First-principles data

CuZn2AlS4 (I-42m, no. 121) / r2SCAN meta-GGA / volume 19 Å³ per atom
K2Cu3Ge5O14 (P-1, no. 2) / r2SCAN+U / volume 14 Å³ per atom
BaCN2 (R-3c, no. 167) / r2SCAN meta-GGA / volume 20 Å³ per atom
Cu2Ta2O7 (P-1, no. 2) / r2SCAN+U / volume 13 Å³ per atom
BeHfTe (Cmcm) / optB86b-vdW / volume 20 Å³ per atom
Sr2P (R-3m, no. 166) / r2SCAN meta-GGA / volume 42 Å³ per atom
Ca4MgAl2Si3O14 (P1, no. 1) / r2SCAN meta-GGA / volume 13 Å³ per atom
antifluorite Rb2S (Fm-3m) / r2SCAN meta-GGA / volume 39 Å³ per atom; vs experiment: volume 37.31 Å³/atom (diffraction)
HfTaSe (P4/nmm, no. 129) / vdW-DF-cx / volume 19 Å³ per atom
Zr3SiC (Cmcm, no. 63) / r2SCAN meta-GGA / volume 17 Å³ per atom
ordered Sr0.5Ca0.5Cl2 (I41/a, no. 88) / r2SCAN+rVV10 / volume 26 Å³ per atom
Zn2GeSe4 (I-42m) / HSE06 hybrid DFT / volume 25 Å³ per atom
Ca2CoSi2O7 (P-421m, no. 113) / r2SCAN+U / volume 13 Å³ per atom; vs experiment: volume 12.87 Å³/atom (diffraction)
Na2ZnSiTe4 (I-4, no. 82) / r2SCAN meta-GGA / volume 33 Å³ per atom
Ni7PtGe8 (P-1, no. 2) / r2SCAN meta-GGA / volume 14 Å³ per atom
YPdIn (P-62m, no. 189) / r2SCAN meta-GGA / volume 22 Å³ per atom
K2Cu9CdV6O26 (Pm) / r2SCAN+U / volume 12 Å³ per atom
LaIrSn (P-62m, no. 189) / r2SCAN meta-GGA / volume 23 Å³ per atom
WRh5 (Cmcm, no. 63) / r2SCAN meta-GGA / volume 14 Å³ per atom
ordered ZnTe0.25Se0.5S0.25 (I-42m, no. 121) / r2SCAN+rVV10 / volume 23 Å³ per atom
TmZnSn2 (P4/nmm) / r2SCAN meta-GGA / volume 23 Å³ per atom
Sr2HfO4 (P42/ncm, no. 138) / r2SCAN meta-GGA / volume 15 Å³ per atom
Sc3TiN4 (Cmmm, no. 65) / DFT (PBEsol) / volume 11 Å³ per atom
Zr2NbC3 (Pnma, no. 62) / r2SCAN meta-GGA / volume 12 Å³ per atom
ferropseudobrookite (FeTi2O5) / r2SCAN meta-GGA / volume 11 Å³ per atom; vs experiment: volume 11.62 Å³/atom (diffraction)
AgTa2Te4 (Pm, no. 6) / r2SCAN meta-GGA / volume 26 Å³ per atom
TaNiPt2 (Pmmn, no. 59) / r2SCAN meta-GGA / volume 14 Å³ per atom
AsSe2 (C2) / r2SCAN meta-GGA / volume 29 Å³ per atom
Sc2Hg3In3 (Pmmm, no. 47) / r2SCAN meta-GGA / volume 22 Å³ per atom
LiMnCl3 (R-3, no. 148) / r2SCAN+U+rVV10 / volume 20 Å³ per atom
HfNiBi (Pmma, no. 51) / r2SCAN meta-GGA / volume 22 Å³ per atom
Er5Al (P-62m, no. 189) / r2SCAN+rVV10 / volume 27 Å³ per atom